Simulation summary

crystal  space group  case  theory  remark  result  measured
Li₂SrSiTe₄  I4̄2m  +1.6% isotropic strain within the (001) plane  HSE06 hybrid DFT  -  average volume per atom 30.4 Å^3/atom  -
AlMoTi₂  P4₂/mmc  -  DFT (PBEsol)  -  min. optical phonon freq. at Γ (imag. as negative) 104.1 cm^-1  -
Pb2ZnS3  Immm  -  r2SCAN meta-GGA  doubtful  hole conductivity effective mass (directional harmonic mean) 0.296 m0  -
GaHg₂AgSe₂S₂  Cm  -  r2SCAN meta-GGA  -  average distance from the Ga site to its 4 nearest neighbors 2.383 Å  -
zircon-type lutetium vanadate  -  -1% [110] uniaxial strain  HSE06 hybrid DFT  -  theoretical minimum vertical band gap 4.479 eV  unstrained LuVO4 (I41/amd): band gap = 3.76 eV (optical absorption)
InAgLaSr  F4̄3m  -  DFT-LDA  -  bulk modulus B0 50 GPa  -
Zr₂NS  P6₃/mmc  using the Zr₂CS cell parameters  rSCAN  -  D(E) averaged from about 0.2 eV below to about 0.2 eV above EF 0.406 states/eV per atom  -
Ga₃InP₂Sb₂  P4̄m2  (001)-plane biaxial strain: -3%, cell clamped out of plane  r2SCAN meta-GGA  -  elastic strain energy 22.51 meV/atom; mean in-plane normal stress in the tension-positive convention -4.993 GPa  -
IrNaSe₂  P3̄m1  -  DFT-LDA  -  electron band mass 0.27 m0  -
BaRhO6I  P312  -  r2SCAN+D3(BJ)-ATM  -  average volume per atom 15.2 Å^3/atom  -
strontium fluorotitanate (SrTiF₆)  Fm3̄m  -  HSE06 hybrid DFT  -  E_f -3.84 eV atom⁻¹  -
AlB₂N₃  Cmc2₁  (001)-plane biaxial strain: +3%, cell clamped out of plane  r2SCAN meta-GGA  -  theoretical minimum vertical band gap 4.814 eV  -